Computed values

At the HISS level, BaMg2SeS2 [Immm] shows a calculated Eg (direct) of 3.147 eV.
Experimentally, unstrained SrO (cubic, Fm-3m) has a density of 4.99 g/cm³ (single crystal, 300 K). According to r2SCAN, rock-salt SrO [Fm-3m] (+0.5% uniaxial strain along [110]) has a density ρ of 4.969 g/cm3, a mean nearest-neighbour distance of 2.582 Å, a shortest Sr–X distance (X in the first shell) of 2.582 Å, a distance from strontium to the furthest atom in its first coordination sphere of 2.589 Å and an avg. transverse strain εT of -0.123 %.
Experimentally, Y2Si2O7 (γ, P21/c) has a bulk modulus of 112 GPa (ceramic). At the MACE-MPA-0 (machine-learned potential) level, Y2Si2O7 [Fd-3m, No. 227] shows a B0 of 224 GPa.
According to r2SCAN, MoRhNi [P63/mmc] (on the lattice of TaRhNi) has a DOS near EF (about ±0.2 eV) of 1.002 states/eV per atom, a spin polarisation of the electronic states near the Fermi level of 54.41 % and a highest spin magnetic moment among all atomic sites of 0.606 μB.
At the rigid-ion Morse (force field) level, Ba2MgO3 [Immm, No. 71] shows a cell volume per atom of 17 Å3/atom.
At the r2SCAN level, Ag3Al2GaSe6 [P31m, No. 157] shows an electron band mass of 0.11 m₀.
At the PBEsol level, AgZnScSe3 [Cm, No. 8] shows a B0 of 58 GPa.
According to HSE06, CsKPdGe2 [P-6m2] has a calculated band gap of 0.9 eV.
At the PET-OMat-S (machine-learned potential) level, Ti8Fe2ZnCd [I4/mmm] shows a lowest optical-branch frequency at the BZ center (negative for an imaginary mode) of 100.6 cm^-1.
At the r2SCAN level, KNaHgTe2 [I-4m2, No. 119] shows a formation energy of -0.8 eV atom⁻¹.
According to PBEsol, HfAuCu4 [F-43m, No. 216] has a cell volume per atom of 13 Å3/atom.
At the r2SCAN level, Zn6S5Te [Cm, No. 8] (+2% [010] uniaxial strain) (remark: without LO-TO splitting) shows a highest optical phonon frequency at Γ of 335 cm^-1.
At the r²SCAN+D3(BJ) level, ilmenite-type ZnGeO3 (+3% (11-20) biaxial strain, out-of-plane dimension fixed) shows an average high-frequency dielectric constant of 4.124 and a direction-averaged n(0) of 2.031.
At the PBEsol level, LaY3Sb2Se2 [Pm, No. 6] shows a DOS near EF (about ±0.4 eV) of 0.399 states/eV per atom, a Voigt–Reuss–Hill shear modulus of 39.77 GPa, a VRH Young's modulus of 100.7 GPa, a maximum zone-centre vibrational frequency of the computational cell of 191.9 cm^-1, an alloy formation enthalpy from the R-3m parent compounds La2SbSe and Y2SbSe of 7.878 meV atom⁻¹ and a Poisson's ratio (Voigt–Reuss–Hill average) of 0.266.
According to PET-OMAD-S (machine-learned potential), CuAu-ordered GaAlN2 [P-4m2] (at 8 GPa) has a mean κ_lat (T = 300 K) of 165.8 W/m-K, a phonon thermal conductivity perpendicular to the c-axis at 300 K of 183.1 W/m-K, a lattice thermal conductivity parallel to c (300 K) of 131.1 W/m-K and a direction-averaged lattice contribution to the thermal conductivity at 300 K with every element isotopically pure of 181.6 W/m-K.
At the r²SCAN+D3(BJ)-ATM level, CaZnHf2O6 [Imm2] shows an electron band mass of 0.47 m₀.
At the r2SCAN level, Ba2LuPO6 [Fm-3m, No. 225] (+1.6% (001) biaxial strain) shows a cell volume per atom of 13 Å3/atom.
According to PET-OMat-S+D3(BJ) (machine-learned potential), HgMg3Se3Te [P3m1, No. 156] (-1.2% (11-20) biaxial strain) has a cell volume per atom of 28 Å3/atom.
According to SG4, InAlS2 [I4/mcm, No. 140] has a cell volume per atom of 22 Å3/atom.
According to PBEsol, NaLiPdF6 [P312, No. 149] has a lowest optical-branch frequency at the BZ center (negative for an imaginary mode) of 108.6 cm^-1, an average high-frequency dielectric constant of 2.465, a direction-averaged n(0) of 1.570 and a birefringence Δn (ne − no) of -0.097.
At the SevenNet-l3i5 (machine-learned potential) level, Mg4Ag3Ga [P4/mmm] shows a cell volume per atom of 19 Å3/atom.
At the PET-OMat-S (machine-learned potential) level, Ba2P [Fm-3m, No. 225] shows a lowest optical-branch frequency at the BZ center (negative for an imaginary mode) of 79.07 cm^-1.
At the LDA level, NbTi [Cmmm, No. 65] (constrained to the NbAl lattice) shows a DOS near EF (about ±0.2 eV) of 1.628 states/eV per atom and a ⟨vF⟩ of 3.701 10⁵ m/s.
Experimentally, Al0.4Ga0.6N (alloy, wurtzite, P63mc) has a band gap of 4.22 eV (film, 295 K, optical transmission). According to DD-RSH-CAM, Ga3Al2N5 [Imm2, No. 44] has a calculated Eg (direct) of 4.431 eV.
At the r2SCAN level, orthorhombic perovskite SrZrO3 [Pnma, No. 62] (+2.25% shear, axes [010] and [100]) shows a lowest optical-branch frequency at the BZ center (negative for an imaginary mode) of 94.46 cm^-1, an average high-frequency dielectric constant of 4.247 and a direction-averaged n(0) of 2.061.
At the PBEsol level, In2Al2As3P [Pmm2, No. 25] shows a formation energy of -0.3 eV atom⁻¹.
At the TM level, Cs2AcLaSeS3 [Pm, No. 6] (remark: doubtful) shows an electron band mass of 0.54 m₀.
According to HSEsol, MgRh2Si [Fm-3m] has a calculated band gap of 0.0 eV.
According to r2SCAN, CaMg2Al2N4 [Cm, No. 8] has a calculated Eg (direct) of 2.906 eV.
According to r2SCAN, Cd3PBr2Cl [Pm] (remark: without LO-TO splitting) has a highest optical phonon frequency at Γ of 352 cm^-1.
Measurements on unstrained BP (F-43m) find a volume of 11.77 Å³/atom (diffraction). At the PBEsol level, wurtzite BP [P63mc, No. 186] (+1.6% [11-20] uniaxial strain) shows a cell volume per atom of 12 Å3/atom.
At the PBEsol level, Cd2Pb2STe3 [P3m1, No. 156] shows a calculated Eg (direct) of 1.268 eV.